Computed values

C₂Te₂F₆ (P2₁/c) was studied in r2SCAN+D4, where its bulk elastic modulus equals 8 GPa.

As measured, Cu2SnS3 (Cc) has a formation enthalpy of -263.8 kJ/mol (powder, measured enthalpy of 2CuS + SnS reaction). Within r2SCAN+rVV10, Cu2SnS3 (Cc) is found to have a formation energy from the elements of -0.4 eV atom⁻¹.

Na₄Mn₂O₅ (Fddd) was studied in r2SCAN, where its theoretical band gap Eg equals 2.0 eV.

a dicalcium germanide(001) slab (Pnma) was studied in r2SCAN, where its E_vac − E_VBM equals 2.7 eV.

Within r2SCAN+D4, a phosphorus(V) sulfide(011) slab (P1̄) is found to have a surface formation energy of 0.1 J m⁻².

Cu2MgSiSeS3 (Pmn21) was studied in r2SCAN, where its formation energy from the elements equals -0.8 eV atom⁻¹.

C₄H₄N₈ (P2₁/c) was studied in r2SCAN, where its magnetic moment equals 0.0 μ_B/atom.

Cu₆CrO₈ (Fm3̄m) was studied in r2SCAN, where its formation energy from the elements equals -1.0 eV atom⁻¹.

Ti₅S₂ (C2/c) was studied in PBEsol+DMFT at 600 K with a fixed double counting, paramagnetic, where its DMFT-calculated electronic gap of the paramagnet equals 0.0 eV, its DMFT mass enhancement equals 1.22, its Sommerfeld constant per formula unit calculated within DMFT equals 18.5 mJ/(mol K²), its max. local √⟨m_z²⟩ (DMFT) equals 1.66 μ_B and its largest persistent on-site moment along one axis in the paramagnetic DMFT solution equals 0.17 μ_B.

Within r2SCAN, Rb₂PtAs₂ (Cmcm) is found to have a formation energy from the elements of -0.6 eV atom⁻¹.

The (102) surface of Sr2TeF2 (I4/mmm) was studied in r2SCAN, where its surface formation energy equals 0.6 J m⁻².

Within AFQMC on cohesion (against r2SCAN), rocksalt burnt lime (Fm3̄m) is found to have an AFQMC correction to E_coh of -0.16 eV atom⁻¹.

Within HSE06, rubidium hexafluoroscandate (Fm3̄m) is found to have a theoretical smallest direct band-gap energy Eg,dir of 8.30 eV and a theoretical electronic band gap Eg with SOC included of 8.28 eV.

Within HSE06, vanadium(IV) oxide (C2) (remark: the magnetic order is undecided) is found to have a maximum local magnetic moment of 0.76 μ_B, a volume magnetization μ0M of 0.34 T and an energy gain of the FM state over the most stable alternative spin configuration of 1 meV per magnetic atom.

IrVO₅ (Pnma) was studied in r2SCAN+U, where its ρ equals 5.01 g cm⁻³ and its signed distance to the hull of all other phases (positive above) equals 73 meV/atom.

Within HSE06+D3, GaAlTeS2 (Cmc21) is found to have a magnetic moment of 0.0 μ_B/atom.